Simulation summary

According to PBEsol, a neutral missing phosphorus atom (V_P) (site 2 of 2) in In₇P₂Sb₅ in Cm (vs. pure elements, 42 atoms/cell) has a ΔEf of 1.77 eV.

According to AM05, UFe₂P₂ in P4/nmm (remark: doubtful: the average over energy may be far from the value at the Fermi level itself, and can even change the other way) has an electronic density of states near the Fermi level (within about 0.4 eV) of 1.424 states/eV per atom.

According to vdW-DF2, Ti₇VSi₈ in Pmmm (remark: doubtful: it includes the strain energy of another functional's geometry) has a formation energy per atom of -0.19 eV per atom.

At the HSE06 level, tungsten telluride (WTe₂) in P-6m2 shows a computed electronic band gap of 1.31 eV. Experiment gives WTe2 (1T' monolayer, Pmn21) a band gap of 0.06 eV (monolayer, film, ARPES).

According to N12, the (11-20) surface of Sc2CS in P63/mmc (3.4 Å film) has an EA of 2.67 eV.

According to rSCAN, the (010) surface of orthorhombic BeSiN2 in Pna21 (14.4 Å film) (remark: doubtful: it includes the strain energy of another functional's geometry) has an E_surf of 2.63 J m⁻².

According to BEEF-vdW, substitutional tin on the aluminum site (Sn_Al) (next to 9 Al and 3 Zn) in Ag₃Zn₂Al₆ in R-3m (1 out of 24) has an electronic density of states near the Fermi level (within about 0.4 eV) of 0.332 states/eV per atom.

According to PBEsol, a (100)-oriented Fe₂TlSe₂ surface in I4/mmm (film 5.4 angstroms in thickness) has a mean nearest-neighbor separation of 2.526 Å, a slab thickness d between the centres of the outermost atoms of 4.026 Å and a minimum distance between any two atoms of 2.305 Å.

According to vdW-DF-cx, a (110) thin film of Pd₂Au₈Ag (around 8 Å in thickness, indices relative to the ordered structure's axes, outermost Au exchanged for Hg) has a workfunction of 4.33 eV.

At the SOGGA11 level, a neutral missing cesium atom (V_Cs) in Cs₂TaOCl₅ in I4mm (simulation box of 36 atoms) shows a cell spin magnetic moment of 0.999 Bohr magnetons and a largest atomic spin magnetic moment of 0.155 Bohr magnetons.

According to HSE06, ordered Cd₀.₂Zn₀.₈Te in I-4 has a computed min. direct gap of 1.993 eV.

According to PBEsol, Ti substituting for Ta in Ta2W3Mo2 in C2/m (1 in 8) has an electronic density of states near the Fermi level (within about 0.4 eV) of 0.597 states/eV per atom.